PBEsol predicts that a (110)-oriented WPt5Cu4 surface (P4/mmm) (5.9 Å slab) has a calculated band gap of 0.00 eV.
r2SCAN predicts that neutral antisite Mo on the Si sublattice (site 3 of 3) in MoCo3Si5 (I-4m2) (36-atom simulation cell, with respect to the elemental phases) has a formation energy of 1.31 eV.
PET-OMat-S (machine-learned potential) predicts that neutral antisite Au on the Cs sublattice in CsRbAuP (Amm2) (32-atom simulation cell, with respect to the elemental phases) has a formation energy of 0.14 eV.
r²SCAN+SOC gives neutral antisite Ca on the In sublattice in Ca5InGa2 (Fmmm) (32-atom simulation cell) a density of states within about 0.4 eV of the Fermi level of 0.775 states/eV per atom.
r2SCAN predicts that HfTiPt3Ni3 (Fmmm) has an energy of mixing from Ti2Pt3Ni3 and Hf2Pt3Ni3 in the Pmmm structure of 9.465 meV/atom.
PBEsol gives Sr2ZnSb2 (Cmc2_1) a shear modulus (Hill average) of 20.61 GPa, a Young's modulus (Hill average) of 52.11 GPa, a Poisson's ratio (Hill average) of 0.264, a longitudinal speed of sound in a polycrystal of 3.530 km/s, a transverse speed of sound in a polycrystal of 1.999 km/s and an elastic Debye temperature of 210.3 K. In experiments on Sr2ZnSb2 (P63/mmc), the longitudinal speed of sound is 3.767 km/s (polycrystal, 295 K, ultrasonic pulse), the transverse speed of sound is 2.174 km/s (polycrystal, 295 K, ultrasonic pulse) and the Debye temperature is 227 K (polycrystal, from elastic constants, from room-temperature ultrasonic sound velocities).
vdW-DF3-opt1 gives PbZrF6 (Cmme) a calculated band gap of 4.98 eV.
SCAN+rVV10 predicts that substitutional Na on the Rb site (8-fold site) in Rb3MgH5 (I4/mcm) (1 in every 12 substituted) has a substitution energy of 0.42 eV.
r²SCAN+D3(BJ) predicts that substitutional Sn on the Bi site in Bi2Sb2SeTe5 (C2/m) (1 in every 6 substituted) has a lattice constant a of 7.409 Å, a lattice constant b of 4.275 Å, a lattice constant c of 20.64 Å, a mean distance from the doped site to its 6 nearest neighbours of 3.012 Å and a change in volume per atom of -1.291 %.
r2SCAN gives a (10-10)-oriented Mg3ZnAl3 surface (P6_3/m) (13.7 Å slab) a mean distance to the nearest neighbour of 2.838 Å, a distance between the film's outermost nuclei of 12.67 Å and a shortest distance between two atoms of 2.773 Å.
HISS predicts that a (100)-oriented CsGdTe4 surface (P4/nbm) (6.8 Å slab) has a magnetic moment of 1.17 μB per atom.
PBEsol gives a neutral Br vacancy (site 2 of 2) in Cs2AsBr5 (I4mm) (32-atom cell) a net spin moment of the cell of 1 μB and a largest spin moment on one atom of 0.500 μB.
rev-vdW-DF2 predicts that Ba2Rh3IrSn4 (P-4m2) has a density of states within about 0.4 eV of the Fermi level of 0.660 states/eV per atom.
PBEsol gives substitutional In on the Au site in Sr2Au2Bi (P4/mbm) (1 in every 12 substituted) a density of states within about 0.4 eV of the Fermi level of 0.524 states/eV per atom.
PBEsol gives Ti2NbGe2 (P4/mbm) (remark: without LO-TO splitting) a highest zone-center phonon of 332 cm⁻¹.
HSE06 gives Sr3Mg2Zn7 (C2/m) a density of states within about 0.4 eV of the Fermi level of 0.428 states/eV per atom.
rev-vdW-DF2 gives substitutional Al on the Ge site in Ru4Zn2GaGe (P4/mmm) (1 in every 4 substituted) a density of states within about 0.4 eV of the Fermi level of 1.029 states/eV per atom.
PBEsol gives a (110)-oriented PtNi5 surface (P4/mmm) (7.3 Å slab) a work function of 5.18 eV.
r²SCAN-L predicts that Nb4Se7S (P3m1) has a density of states within about 0.4 eV of the Fermi level of 0.564 states/eV per atom.
RS-DDH predicts that substitutional N on the O site in FrSbO3 (R-3) (1 in every 18 substituted) has a calculated gap between filled and empty levels of 4.491 eV, a net spin moment of the cell of 1 μB and a largest spin moment on one atom of 0.785 μB.
PET-MAD-S 1.6 (machine-learned potential) gives substitutional Ta on the Nb site (15-fold site) in Nb5AlSn2 (C2/c) (1 in every 20 substituted) (remark: doubtful) a substitution energy of 0.25 eV.
mTASK gives HgGa4Sb4Te (Cm) a calculated band gap of 0.37 eV.
HSEsol predicts that a (100) film of HfPd2Au6 (about 12 Å thick (on the ordered crystal's own axes), with Hg for the outermost Au) has a density of states within about 0.2 eV of the Fermi level of 0.301 states/eV per atom.
PBEsol predicts that a (001)-oriented Ti2NbPd8 surface (C2/m) (12.0 Å slab) has a surface energy of 2.04 J/m².